GGA-PBEsol run on C15 CaAl2 (space group Fd-3m) finished: V/N = 21 Å³/atom; vs lab value: volume 21.49 Å³/atom (diffraction)
DFT-LDA run on orthorhombic bismuth oxychloride (BiOCl) (space group Pnma) finished: V/N = 18 Å³/atom; vs lab value: BiOCl (P4/nmm): volume 18.59 Å³/atom (diffraction)
MACE-MPA-0 (machine-learned potential) run on triclinic zinc cadmium sulfide ZnCd3S4 (space group P1) finished: V/N = 25 Å³/atom
SevenNet-l3i5 (machine-learned potential) run on rhombohedral sodium lithium tantalum oxide NaLiTa2O6 (space group R32) finished: V/N = 12 Å³/atom